r²SCAN+rVV10 gives a (0001)-oriented Mg3MoO6 surface (space group R3, #146) a surface energy of 1.15 J/m².
DFT-r2SCAN gives AuInTe2 (space group I-42m, #121) a volume of 34.9 Å³ per atom.
HSE06+D3 gives TiW17Se36 (space group P-6m2, #187) a volume of 18.9 Å³ per atom.
DFT-r2SCAN predicts that Ti8H (space group P-3m1, #164) has a bulk modulus of 119 GPa.
DFT-r2SCAN gives L12 CrPd3 (space group Pm-3m) a largest atomic moment of 3.43 μB, a magnetisation of 0.00 T, a size of the spin polarisation at Fermi level of 0.00 % and a lead of parallel spins over the best other order of -141 meV per magnetic atom.
r²SCAN+rVV10 predicts that a (10-14)-oriented Bi2AsTe surface (space group R-3m, #166) has a work function of 4.13 eV.
r²SCAN+rVV10 predicts that SiTeS (space group P2_1/c, #14) has a density of 3.56 g/cm³, an energy above competing phases of 29 meV/atom and a cohesive energy of 3.84 eV/atom.
revTPSS predicts that inverse perovskite Sc3InN has a net magnetic moment of 0.00 μB per atom.
HSE06+D3 predicts that RuIn3 (space group P42/mnm) has a calculated band gap of 0.45 eV.
r²SCAN+rVV10 gives SrSbSe3 (space group P2_12_12_1, #19) a density of 5.40 g/cm³, an energy above competing phases of -18 meV/atom and a cohesive energy of 3.70 eV/atom.
r²SCAN+rVV10 predicts that Sn3Se (space group Pmm2, #25) has a net magnetic moment of 0.00 μB per atom.
DFT-r2SCAN gives 1T-TaS2 a volume of 20.4 Å³ per atom. As measured, TaS2 (Fmm2) has a volume of 35.06 Å³/atom (diffraction).
DFT-r2SCAN predicts that a (310)-oriented Sc5SbTe4 surface (space group I4/m, #87) has a surface energy of 0.45 J/m².
RPBE predicts that a (111)-oriented Cu3As surface (space group Pm-3m, #221) has an adsorption energy of H by RPBE of -0.24 eV, an adsorption energy of O by RPBE of 0.60 eV and an adsorption energy of H less that of O by RPBE of -0.84 eV.
DD-r²SCANH with spin-orbit coupling predicts that KLuW2O8 (space group C2/c, #15) has a calculated band gap of 5.96 eV.
DFT-r2SCAN predicts that a (100)-oriented Zr5Si2Bi2 surface (space group Cmce, #64) has a work function of 4.50 eV.